Computed values

Li2ZrTeO6 in R3, #146 | DFT-r2SCAN | B/G: 1.38 | longitudinal sound velocity: 7.20 km s⁻¹ | S-wave velocity V_S: 4.37 km s⁻¹ | mean acoustic wave velocity: 4.83 km s⁻¹ | Debye temperature θ_D: 652 K | glass limit of κ_lat: 1.8 W/(m·K)
V5AlC2 in Immm, #71 | DFT-r2SCAN (remark: metallic, and in good metals electrons carry most of the heat) | B/G: 2.11 | longitudinal sound velocity: 8.11 km s⁻¹ | S-wave velocity V_S: 4.37 km s⁻¹ | mean acoustic wave velocity: 4.87 km s⁻¹ | Debye temperature θ_D: 644 K | glass limit of κ_lat: 1.8 W/(m·K)
filled skutterudite LaOs4P12 in Im-3, #204 | DFT-r2SCAN (remark: metallic, and in good metals electrons carry most of the heat) | B/G: 1.55 | longitudinal sound velocity: 6.62 km s⁻¹ | S-wave velocity V_S: 3.90 km s⁻¹ | mean acoustic wave velocity: 4.33 km s⁻¹ | Debye temperature θ_D: 514 K | glass limit of κ_lat: 1.3 W/(m·K); vs measured: Debye temperature = 482 K (polycrystal, calorimetric, relaxation calorimetry)
CaBiO3 in R3, #146 | DFT-r2SCAN | B/G: 2.19 | longitudinal sound velocity: 4.87 km s⁻¹ | S-wave velocity V_S: 2.59 km s⁻¹ | mean acoustic wave velocity: 2.90 km s⁻¹ | Debye temperature θ_D: 351 K | glass limit of κ_lat: 0.93 W/(m·K)
MnPd5Ga in P4/mmm, #123 | DFT-r2SCAN (remark: metallic, and in good metals electrons carry most of the heat) | B/G: 3.26 | longitudinal sound velocity: 4.59 km s⁻¹ | S-wave velocity V_S: 2.14 km s⁻¹ | mean acoustic wave velocity: 2.41 km s⁻¹ | Debye temperature θ_D: 288 K | glass limit of κ_lat: 0.79 W/(m·K)
Zr6SnC in R-3, #148 | DFT-r2SCAN (remark: metallic, and in good metals electrons carry most of the heat) | B/G: 2.09 | longitudinal sound velocity: 5.14 km s⁻¹ | S-wave velocity V_S: 2.78 km s⁻¹ | mean acoustic wave velocity: 3.10 km s⁻¹ | Debye temperature θ_D: 334 K | glass limit of κ_lat: 0.78 W/(m·K)
MgPt6Sb in Fm-3m, #225 | DFT-r2SCAN (remark: metallic, and in good metals electrons carry most of the heat) | B/G: 3.43 | longitudinal sound velocity: 4.13 km s⁻¹ | S-wave velocity V_S: 1.89 km s⁻¹ | mean acoustic wave velocity: 2.13 km s⁻¹ | Debye temperature θ_D: 253 K | glass limit of κ_lat: 0.70 W/(m·K)
Sr2YMg9 in R-3m | DFT-r2SCAN (remark: metallic, and in good metals electrons carry most of the heat) | B/G: 1.85 | longitudinal sound velocity: 4.92 km s⁻¹ | S-wave velocity V_S: 2.76 km s⁻¹ | mean acoustic wave velocity: 3.07 km s⁻¹ | Debye temperature θ_D: 301 K | glass limit of κ_lat: 0.63 W/(m·K)
Hf4Fe2In5 in P2/m | DFT-r2SCAN (remark: metallic, and in good metals electrons carry most of the heat) | B/G: 1.66 | longitudinal sound velocity: 4.12 km s⁻¹ | S-wave velocity V_S: 2.38 km s⁻¹ | mean acoustic wave velocity: 2.65 km s⁻¹ | Debye temperature θ_D: 290 K | glass limit of κ_lat: 0.67 W/(m·K)
Ca2LaNi2Pt7 in R-3m, #166 | DFT-r2SCAN (remark: metallic, and in good metals electrons carry most of the heat) | B/G: 2.42 | longitudinal sound velocity: 4.31 km s⁻¹ | S-wave velocity V_S: 2.22 km s⁻¹ | mean acoustic wave velocity: 2.49 km s⁻¹ | Debye temperature θ_D: 284 K | glass limit of κ_lat: 0.72 W/(m·K)
CaMg5Zn2 in Immm | DFT-r2SCAN (remark: metallic, and in good metals electrons carry most of the heat) | B/G: 1.61 | longitudinal sound velocity: 5.19 km s⁻¹ | S-wave velocity V_S: 3.02 km s⁻¹ | mean acoustic wave velocity: 3.36 km s⁻¹ | Debye temperature θ_D: 355 K | glass limit of κ_lat: 0.79 W/(m·K)
MgPtSi in Pnma, #62 | DFT-r2SCAN (remark: metallic, and in good metals electrons carry most of the heat) | B/G: 3.05 | longitudinal sound velocity: 4.71 km s⁻¹ | S-wave velocity V_S: 2.25 km s⁻¹ | mean acoustic wave velocity: 2.53 km s⁻¹ | Debye temperature θ_D: 299 K | glass limit of κ_lat: 0.81 W/(m·K)
CuAuSe3S in P2_1/m, #11 | DFT-r2SCAN | B/G: 1.64 | longitudinal sound velocity: 3.30 km s⁻¹ | S-wave velocity V_S: 1.91 km s⁻¹ | mean acoustic wave velocity: 2.12 km s⁻¹ | Debye temperature θ_D: 227 K | glass limit of κ_lat: 0.51 W/(m·K)
CaRhAs in P-62m | DFT-r2SCAN (remark: metallic, and in good metals electrons carry most of the heat) | B/G: 1.64 | longitudinal sound velocity: 5.34 km s⁻¹ | S-wave velocity V_S: 3.10 km s⁻¹ | mean acoustic wave velocity: 3.44 km s⁻¹ | Debye temperature θ_D: 387 K | glass limit of κ_lat: 0.92 W/(m·K)
C8H11FeO5 in P21/m | r²SCAN+rVV10 | B/G: 2.20 | longitudinal sound velocity: 4.74 km s⁻¹ | S-wave velocity V_S: 2.52 km s⁻¹ | mean acoustic wave velocity: 2.82 km s⁻¹ | Debye temperature θ_D: 409 K | glass limit of κ_lat: 1.3 W/(m·K)
ScZrCS in P6_3mc, #186 | DFT-r2SCAN (remark: metallic, and in good metals electrons carry most of the heat) | B/G: 1.35 | longitudinal sound velocity: 7.89 km s⁻¹ | S-wave velocity V_S: 4.81 km s⁻¹ | mean acoustic wave velocity: 5.32 km s⁻¹ | Debye temperature θ_D: 636 K | glass limit of κ_lat: 1.6 W/(m·K)
Ag4TiTe4 in I-42m | r²SCAN+rVV10 | B/G: 3.67 | longitudinal sound velocity: 3.12 km s⁻¹ | S-wave velocity V_S: 1.39 km s⁻¹ | mean acoustic wave velocity: 1.57 km s⁻¹ | Debye temperature θ_D: 153 K | glass limit of κ_lat: 0.35 W/(m·K)
ordered Hf0.5Zr0.5FeIrAl in P-4m2, #115 | DFT-r2SCAN | B/G: 1.72 | longitudinal sound velocity: 5.67 km s⁻¹ | S-wave velocity V_S: 3.25 km s⁻¹ | mean acoustic wave velocity: 3.61 km s⁻¹ | Debye temperature θ_D: 439 K | glass limit of κ_lat: 1.1 W/(m·K)
C7H7ClCuNO2 in P2_1/c, #14 | r²SCAN+rVV10 | B/G: 2.47 | longitudinal sound velocity: 3.78 km s⁻¹ | S-wave velocity V_S: 1.94 km s⁻¹ | mean acoustic wave velocity: 2.17 km s⁻¹ | Debye temperature θ_D: 302 K | glass limit of κ_lat: 0.93 W/(m·K)
Al2SeS2 in I4_1md, #109 | r²SCAN+rVV10 | B/G: 1.45 | longitudinal sound velocity: 4.88 km s⁻¹ | S-wave velocity V_S: 2.92 km s⁻¹ | mean acoustic wave velocity: 3.23 km s⁻¹ | Debye temperature θ_D: 333 K | glass limit of κ_lat: 0.72 W/(m·K)
ordered Zr0.75Ti0.25N in Pm-3m, #221 | DFT-r2SCAN (remark: metallic, and in good metals electrons carry most of the heat) | B/G: 1.59 | longitudinal sound velocity: 8.42 km s⁻¹ | S-wave velocity V_S: 4.93 km s⁻¹ | mean acoustic wave velocity: 5.46 km s⁻¹ | Debye temperature θ_D: 720 K | glass limit of κ_lat: 2.0 W/(m·K)
C15H9ClO in P2_1, #4 | r²SCAN+rVV10 | B/G: 2.61 | longitudinal sound velocity: 3.58 km s⁻¹ | S-wave velocity V_S: 1.81 km s⁻¹ | mean acoustic wave velocity: 2.02 km s⁻¹ | Debye temperature θ_D: 279 K | glass limit of κ_lat: 0.86 W/(m·K)
CuCr(PO4)2 in P21/m | r²SCAN+U | B/G: 1.29 | longitudinal sound velocity: 6.35 km s⁻¹ | S-wave velocity V_S: 3.92 km s⁻¹ | mean acoustic wave velocity: 4.32 km s⁻¹ | Debye temperature θ_D: 586 K | glass limit of κ_lat: 1.6 W/(m·K)
HgCdTe2 in P3m1 | r²SCAN+rVV10 | B/G: 3.30 | longitudinal sound velocity: 2.97 km s⁻¹ | S-wave velocity V_S: 1.38 km s⁻¹ | mean acoustic wave velocity: 1.55 km s⁻¹ | Debye temperature θ_D: 142 K | glass limit of κ_lat: 0.30 W/(m·K)